{"compound": "Cd5SeTe4", "space_group": "I4/mmm", "method": "r2SCAN", "lattice constant a [Å]": 4.244, "lattice constant c [Å]": 30.24, "density [g/cm³]": 7.020, "mean distance to the nearest neighbour [Å]": 2.931, "shortest distance from Se to its first shell of neighbours [Å]": 2.817, "longest distance from Se to its first shell of neighbours [Å]": 3.001}
{"compound": "InGaPAs", "space_group": "R3m", "system": "+3.6% biaxial strain in the (0001) plane", "method": "MACE-MPA-0 (machine-learned potential)", "energy relative to the unstrained cell [meV/atom]": 23.42, "mean in-plane stress, positive in tension [GPa]": 3.920}
{"compound": "MgGeAs₂", "space_group": "Pna2₁", "method": "BLYP+D3", "formation energy [eV/atom]": -0.45}
{"compound": "ordered AlP₀.₅Sb₀.₅", "space_group": "R3m", "system": "-2.4% biaxial strain in the (11-20) plane", "method": "PET-OMAD-S (machine-learned potential)", "remark": "without LO-TO splitting", "highest zone-center phonon [cm-1]": 431}
{"compound": "intermetallic LaPt₄In", "space_group": "F-43m", "method": "rev-vdW-DF2", "density of states within about 0.2 eV of the Fermi level [states/eV per atom]": 0.464}
{"compound": "Sc₂PCl₃", "space_group": "P4/mmm", "system": "+3% uniaxial strain along [110]", "method": "revPBE", "density of states within about 0.2 eV of the Fermi level [states/eV per atom]": 0.357, "energy relative to the unstrained cell [meV/atom]": 5.859, "uniaxial stress, positive in tension [GPa]": 2.680}
{"compound": "Fe2PtNi5", "space_group": "Pmmm", "system": "-3% biaxial strain in the (001) plane", "method": "EAM (force field)", "volume [Å³/atom]": 11.1}
{"compound": "33R-SiC", "system": "+0.8% uniaxial strain along [0001]", "method": "PET-OMAD-S+D3(BJ) (machine-learned potential)", "volume [Å³/atom]": 10.2, "lab value": "unstrained SiC (P3m1): volume 10.34 Å³/atom (diffraction)"}
{"compound": "ordered Ge₀.₃Si₀.₇", "space_group": "Imm2", "system": "-1.6% biaxial strain in the (001) plane", "method": "GFN1-xTB (tight binding)", "calculated smallest direct gap [eV]": 0.338}
{"compound": "GdCrGe₃ (gadolinium chromium germanide)", "space_group": "P6₃/mmc", "method": "PBEsol", "formation energy [eV/atom]": -0.45}
{"compound": "NbPtS₂Se₂", "space_group": "P3m1", "method": "LDA", "remark": "doubtful: it includes the strain energy of another functional's geometry", "formation energy [eV/atom]": -0.71}
{"compound": "KLuS₂ (potassium lutetium sulfide)", "space_group": "R-3m", "system": "+3% biaxial strain in the (10-10) plane, other dimensions held", "method": "HSE06@PBE", "calculated smallest direct gap [eV]": 4.183}
{"compound": "ordered Ge₁.₅Si₁.₅N₄", "space_group": "Pm", "system": "-2.4% biaxial strain in the (100) plane", "method": "PBE", "lattice constant a [Å]": 7.979, "lattice constant b [Å]": 2.953, "lattice constant c [Å]": 7.714, "density [g/cm³]": 4.309, "mean distance to the nearest neighbour [Å]": 1.765, "shortest distance from Si to its first shell of neighbours [Å]": 1.733}
{"compound": "Sr₂ZrTiO₆ (strontium zirconium titanium oxide)", "space_group": "Amm2", "system": "started as Amm2", "method": "PBE", "shear modulus (Hill average) [GPa]": 51.52, "Young's modulus (Hill average) [GPa]": 135.6, "Poisson's ratio (Hill average)": 0.316, "longitudinal speed of sound in a polycrystal [km/s]": 6.193, "transverse speed of sound in a polycrystal [km/s]": 3.212}
{"compound": "BaHfTi2O7", "space_group": "Imma", "method": "r²SCAN+rVV10", "remark": "doubtful: the result may have an error that comes from the set-up or the analysis", "hole mass (harmonic mean over directions) [m_e]": 0.710}
{"compound": "Cd₃Hg₃S₄Se₂", "space_group": "Cm", "method": "SevenNet-0 (machine-learned potential)", "lowest optical phonon at the zone centre (negative if imaginary) [cm⁻¹]": 18.91}
{"compound": "BaCdAsF", "space_group": "P4/nmm", "method": "PBEsol", "lowest optical phonon at the zone centre (negative if imaginary) [cm⁻¹]": 58.51}
{"compound": "TiS₂ (titanium sulfide)", "system": "isolated sheet, on the lattice of SnS2", "method": "PBEsol", "electron effective mass [m_e]": 0.24}
{"compound": "BaSr₂Ti₃O₉ (barium strontium titanium oxide)", "space_group": "P-3m1", "method": "PBEsol", "volume [Å³/atom]": 12.0}
{"compound": "MoO3", "system": "sheet, +2.25% biaxial strain in its plane", "method": "PBE", "electron affinity [eV]": 6.60}
{"compound": "Ta₂GeTe", "space_group": "Imm2", "system": "+3% biaxial strain in the (010) plane", "method": "PBE", "volume [Å³/atom]": 20.4}
{"compound": "m-ZrO₂", "method": "rigid-ion Morse (force field)", "energy relative to the Pca21 structure [meV/atom]": 5.28}
{"compound": "GaAl₅PSb₄As", "space_group": "Pm", "system": "+1.5% biaxial strain in the (100) plane", "method": "PET-OMat-S (machine-learned potential)", "energy relative to the unstrained cell [meV/atom]": 4.192, "mean in-plane stress, positive in tension [GPa]": 1.609}
{"compound": "ordered CdSe₀.₆₂₅Te₀.₃₇₅", "space_group": "P3m1", "method": "PBEsol", "volume [Å³/atom]": 30.4}
{"compound": "MoSTe", "space_group": "R3m", "system": "+2.4% biaxial strain in the (0001) plane", "method": "SevenNet-0+D3(BJ) (machine-learned potential)", "energy relative to the unstrained cell [meV/atom]": 13.22, "mean in-plane stress, positive in tension [GPa]": 4.095}
{"compound": "ordered Ge₂.₅Si₀.₅N₄", "space_group": "I-4", "method": "PBE", "remark": "without LO-TO splitting", "highest zone-center phonon [cm-1]": 843}
{"compound": "AlTaO₄ (aluminum tantalum oxide)", "space_group": "P2/c", "method": "PBE+rVV10L", "remark": "doubtful: it includes the strain energy of another functional's geometry", "energy relative to the Pnc2 structure [meV/atom]": -30.01}
{"compound": "TaWCN", "space_group": "P31m", "method": "PBE", "density of states within about 0.4 eV of the Fermi level [states/eV per atom]": 0.108}
{"compound": "ordered Ge₀.₁₂₅Si₀.₈₇₅", "space_group": "R3m", "system": "-4.5% biaxial strain in the (0001) plane", "method": "PET-OMAD-S (machine-learned potential)", "volume [Å³/atom]": 19.0}
{"compound": "AgCuSnSe3", "space_group": "Cm", "system": "-0.75% uniaxial strain along [100]", "method": "PBEsol", "volume [Å³/atom]": 24.7}
{"compound": "cubic PbZrO₃", "space_group": "Pm-3m", "method": "r2SCAN", "formation energy [eV/atom]": -2.71}
{"compound": "ordered AlP₀.₅As₀.₅", "space_group": "R3m", "method": "GFN1-xTB (tight binding)", "volume [Å³/atom]": 21.5}